Simulation summary

Within DFT (r2SCAN), Ca₂AuB (space group #160) is found to have an intrinsic resistivity at 300 K of 30.1 micro-ohm cm.
Within DFT (LDA), AgMgZn₄ (space group #174) (remark: doubtful: the cell and its end members may not have kept one structure) is found to have an excess enthalpy over a mechanical mixture of P-62m AgZn₅ and P-62m AgMg₅ of -18.26 meV atom⁻¹.
Within hybrid DFT (HSE06), MgCdTe2 (space group R3m) (-1% uniaxial strain along [0001]) is found to have a ⟨ε⊥⟩ of 0.282 %.
Within GAM, Cu₂GaIn₃ (space group #115) is found to have a DOS near EF (about ±0.2 eV) of 0.377 states/eV per atom.
Within PET-OMAD-S (machine-learned potential), B2 PdCu (pressure: 4 GPa) is found to have an average volume per atom of 12.7 Å³/atom. In experiments on PdCu (Pm-3m) at ambient pressure, the volume is 13.34 Å³/atom (diffraction).
Within DFT-PBEsol, LaScIn₂O₆ (space group #148) (under uniaxial strain of +1.6% in the [11-20] direction, other dimensions fixed) is found to have a calculated band gap of 2.77 eV.
Within LDA (VWN), VAu₄ (space group #87) (remark: not the ground state) is found to have a DOS near EF (about ±0.2 eV) of 1.003 states/eV per atom, a spin polarization near the Fermi level of 73.45 % and a largest on-site spin moment of 1.698 μB. Experimentally, VAu4 (I4/m) has an ordered moment of 1 μB (for V, pulsed-field magnetization).
Within PET-OMAD-S (machine-learned potential), Ca₅SSe₄ (space group #71) (remark: without LO-TO splitting) is found to have an ω_max(Γ) of 262 cm-1.
YNbGe (space group #129) was studied in LAK (remark: doubtful: it includes the strain energy of another functional's geometry), where its formation energy per atom equals -0.67 eV atom⁻¹.
Ti₂W₂Ru (space group #139) was studied in DFT (LDA), where its DOS near EF (about ±0.2 eV) equals 0.566 states/eV per atom.
Cu3Ge (space group Pm-3m) was studied in DFT (LDA), where its average volume per atom equals 11.9 Å³/atom.
Within PET-OMAD-S (machine-learned potential), ZnGaPS (space group #160) is found to have an average volume per atom of 19.7 Å³/atom.
Within hybrid DFT (HSE06), Zr₂AuZn (space group #123) (remark: doubtful: it includes the strain energy of another functional's geometry) is found to have a formation energy per atom of -0.33 eV atom⁻¹.
TaIrPtZn (space group #119) was studied in BEEF-vdW, where its DOS near EF (about ±0.2 eV) equals 0.298 states/eV per atom and its average band velocity magnitude at EF equals 2.925 10⁵ m/s.
KTiF5 (space group Immm) was studied in SG4, where its mean electronic dielectric constant ε∞ equals 2.089 and its mean long-wavelength refractive index equals 1.445.
MnCu₄In (space group #216) (under uniaxial strain of +3% in the [110] direction) was studied in DFT (LDA), where its calculated band gap equals 0.00 eV.